PBEsol predicts that Ba₂Ca₂Cu₄BiSb₃ [Cm, #8] has a density ρ of 6.441 g cm⁻³, an avg. NN distance rNN of 2.840 angstrom, a unit cell dimension a of 18.96 angstrom, a unit cell dimension b of 4.516 angstrom, a cell parameter along the c axis of 7.822 angstrom and a ∠(a, c) of the conventional cell of 114.4 deg.

r2SCAN gives Sn5S2Se2Te [R3m] a density ρ of 5.672 g cm⁻³, an avg. NN distance rNN of 2.875 angstrom, a unit cell dimension a of 4.232 angstrom, a cell parameter along the c axis of 53.40 angstrom and a mean Sn-site bond distance (CN = 6) of 3.033 angstrom.

PBEsol gives CaUSi₄ [Cm, #8] (remark: not the ground state) a density ρ of 5.886 g cm⁻³, an avg. NN distance rNN of 2.537 angstrom, a unit cell dimension a of 7.925 angstrom, a unit cell dimension b of 7.905 angstrom, a cell parameter along the c axis of 14.59 angstrom and a ∠(a, c) of the conventional cell of 105.5 deg.

HSE06 predicts that BiPO₄ (bismuth phosphate) [I4₁/a, #88] has a density ρ of 7.187 g cm⁻³, an avg. NN distance rNN of 1.690 angstrom, a unit cell dimension a of 4.902 angstrom, a cell parameter along the c axis of 11.69 angstrom and a mean P-site bond distance (CN = 4) of 1.542 angstrom. When BiPO4 (P21/m) is measured, the density is 6.323 g/cm³.

rev-vdW-DF2 gives PbNb₂O₂F₈ [P-1, #2] a density ρ of 4.030 g cm⁻³, an avg. NN distance rNN of 1.931 angstrom, a unit cell dimension a of 6.753 angstrom, a unit cell dimension b of 6.781 angstrom, a cell parameter along the c axis of 6.869 angstrom and a mean first-shell distance ⟨R⟩ for the Nb site of 1.737 angstrom.

r2SCAN gives V5Ta [P-62m] a density ρ of 8.322 g cm⁻³, an avg. NN distance rNN of 2.622 angstrom, a unit cell dimension a of 4.614 angstrom, a cell parameter along the c axis of 4.715 angstrom and a mean V-site bond distance (CN = 12) of 2.735 angstrom.

HSE06+D3 predicts that Si₂HCl₅ [P2₁/c, #14] has a density ρ of 1.701 g cm⁻³, an avg. NN distance rNN of 1.893 angstrom, a unit cell dimension a of 7.435 angstrom, a unit cell dimension b of 12.73 angstrom, a cell parameter along the c axis of 10.15 angstrom and a ∠(a, c) of the conventional cell of 107.7 deg.

PBEsol predicts that PdV₇Ge₄ [P-3m1, #164] has a density ρ of 7.776 g cm⁻³, an avg. NN distance rNN of 2.490 angstrom, a unit cell dimension a of 4.261 angstrom, a cell parameter along the c axis of 10.24 angstrom and a mean first-shell distance ⟨R⟩ for the V site of 2.699 angstrom.

r2SCAN predicts that HfMn₂Ni₉ [I4/mmm, #139] (ordered I4/mmm structure with 67% unlike-atom pairs) has a density ρ of 9.671 g cm⁻³, an avg. NN distance rNN of 2.521 angstrom, a unit cell dimension a of 5.099 angstrom and a cell parameter along the c axis of 21.57 angstrom.

PBEsol gives Ru₇GeSi₆ [P4/mmm, #123] a density ρ of 8.996 g cm⁻³, an avg. NN distance rNN of 2.523 angstrom, a unit cell dimension a of 2.921 angstrom, a cell parameter along the c axis of 20.52 angstrom and a mean first-shell distance ⟨R⟩ for the Ru site of 2.591 angstrom.

r2SCAN predicts that NbRu₂ [P6₃/mmc, #194] has a density ρ of 10.62 g cm⁻³, an avg. NN distance rNN of 2.633 angstrom, a unit cell dimension a of 5.086 angstrom, a cell parameter along the c axis of 8.238 angstrom and a mean Ru-site bond distance (CN = 6) of 2.552 angstrom.

r2SCAN predicts that ZrNbMn2Ge2 [P4mm] has a density ρ of 7.719 g cm⁻³, an avg. NN distance rNN of 2.579 angstrom, a unit cell dimension a of 3.707 angstrom, a cell parameter along the c axis of 6.876 angstrom and a mean Mn-site bond distance (CN = 8) of 2.569 angstrom.

r2SCAN gives Mg₃Y₃RhAgAu [P-6, #174] a density ρ of 6.182 g cm⁻³, an avg. NN distance rNN of 2.849 angstrom, a unit cell dimension a of 7.583 angstrom, a cell parameter along the c axis of 4.032 angstrom and a mean Au-site bond distance (CN = 6) of 2.757 angstrom.

r2SCAN predicts that Zr2Ga3 [Cmcm] has a density ρ of 7.085 g cm⁻³, an avg. NN distance rNN of 2.578 angstrom, a unit cell dimension a of 3.757 angstrom, a unit cell dimension b of 24.62 angstrom, a cell parameter along the c axis of 3.969 angstrom and a mean first-shell distance ⟨R⟩ for the Ga site of 2.387 angstrom.

r2SCAN predicts that ScNiTiSi₂ [C2/m, #12] has a density ρ of 4.623 g cm⁻³, an avg. NN distance rNN of 2.422 angstrom, a unit cell dimension a of 9.385 angstrom, a unit cell dimension b of 3.919 angstrom, a cell parameter along the c axis of 9.232 angstrom and a ∠(a, c) of the conventional cell of 118.5 deg.

r2SCAN gives Cu₂HgSnTe₄ [Ama2, #40] a density ρ of 6.564 g cm⁻³, an avg. NN distance rNN of 2.644 angstrom, a unit cell dimension a of 8.764 angstrom, a unit cell dimension b of 8.831 angstrom and a cell parameter along the c axis of 12.51 angstrom. In experiments on Cu2HgSnTe4 (tetragonal, I-42m), the density is 6.81 g/cm³ (calculated from X-ray cell).

r2SCAN predicts that Pb₂SnS₃ [I4/mmm, #139] has a density ρ of 6.699 g cm⁻³, an avg. NN distance rNN of 2.923 angstrom, a unit cell dimension a of 4.190 angstrom, a cell parameter along the c axis of 17.77 angstrom and a mean Sn-site bond distance (CN = 6) of 2.942 angstrom.

HSE06 gives half-Heusler ZrPtPb a density ρ of 12.28 g cm⁻³, an avg. NN distance rNN of 2.788 angstrom, a unit cell dimension a of 6.439 angstrom and a mean Zr-site bond distance (CN = 4) of 2.788 angstrom.

r2SCAN gives MgCoIrSn [F-43m, #216] a density ρ of 10.69 g cm⁻³, an avg. NN distance rNN of 2.710 angstrom, a unit cell dimension a of 6.258 angstrom and a mean Co-site bond distance (CN = 8) of 2.710 angstrom.

PBEsol predicts that Mn₂CuNiSe₄ [P-42m, #111] has a density ρ of 5.604 g cm⁻³, an avg. NN distance rNN of 2.384 angstrom, a unit cell dimension a of 5.442 angstrom, a cell parameter along the c axis of 5.482 angstrom and a mean Ni-site bond distance (CN = 4) of 2.421 angstrom.

PBEsol gives cotunnite-type lead fluoride a density ρ of 8.581 g cm⁻³, an avg. NN distance rNN of 2.424 angstrom, a unit cell dimension a of 6.408 angstrom, a unit cell dimension b of 3.864 angstrom, a cell parameter along the c axis of 7.666 angstrom and a mean first-shell distance ⟨R⟩ for the F site of 2.527 angstrom. As measured, it has a density of 8.24 g/cm³ (α, orthorhombic) and a = 6.447, b = 3.902, c = 7.651 Å (cotunnite (alpha), powder, 300 K, Pnma setting, x-ray diffraction, on the paper's own axes).

PBEsol predicts that Au₂SnS₂Se [Cmc2₁, #36] has a density ρ of 7.074 g cm⁻³, an avg. NN distance rNN of 2.370 angstrom, a unit cell dimension b of 7.990 angstrom, a cell parameter along the c axis of 6.642 angstrom and a mean Au-site bond distance (CN = 4) of 2.818 angstrom.

r2SCAN gives Zn₇Cu [Fmmm, #69] a density ρ of 7.853 g cm⁻³, an avg. NN distance rNN of 2.627 angstrom, a unit cell dimension a of 5.250 angstrom, a unit cell dimension b of 7.416 angstrom and a mean Zn-site bond distance (CN = 12) of 2.699 angstrom.

rev-vdW-DF2 gives Si₃Te₄ [R-3m, #166] a density ρ of 5.470 g cm⁻³, an avg. NN distance rNN of 2.767 angstrom, a unit cell dimension a of 3.922 angstrom, a cell parameter along the c axis of 40.65 angstrom and a mean Si-site bond distance (CN = 6) of 2.841 angstrom.